DFT results

stannite Cu$_{2}$ZnSnSe$_{4}$ by MS2 → calculated band gap 0.0 eV [expt.: Cu2ZnSnSe4 (kesterite, I-4): band gap = 1.0 eV (approximate value)]
tetragonal Sr$_{3}$Cu$_{2}$Sc$_{2}$O$_{5}$S$_{2}$ [I4/mmm], based on the r2SCAN crystal structure by PBEsol-1/2 → calculated band gap 3.0 eV [expt.: band gap = 3.14 eV (undoped)]
orthorhombic CsCdAuS$_{2}$ [Cmme], r2SCAN+rVV10 optimized structure by PBE0 → calculated band gap 3.8 eV [expt.: CsCdAuS2 (orthorhombic): band gap = 3.06 eV]
corundum-type Mg$_{4}$Ta$_{2}$O$_{9}$, based on the r2SCAN crystal structure by B3LYP → calculated band gap 6.3 eV
B1 LuN by vdW-DF2 → calculated band gap 0.3 eV [expt.: band gap = 1.55 eV (rock-salt)]
CsHoZnTe3 [Cmcm] by r2SCAN0 (remark: 4f levels left out) → calculated band gap 3.0 eV [expt.: band gap = 2.12 eV (approximate value)]
wolframite-type FeWO$_{4}$ by optB86b-vdW → calculated band gap 0.0 eV
alpha-Li$_{2}$IrO$_{3}$ by LDA → calculated band gap 0.0 eV [expt.: band gap = 0.34 eV (optical conductivity onset)]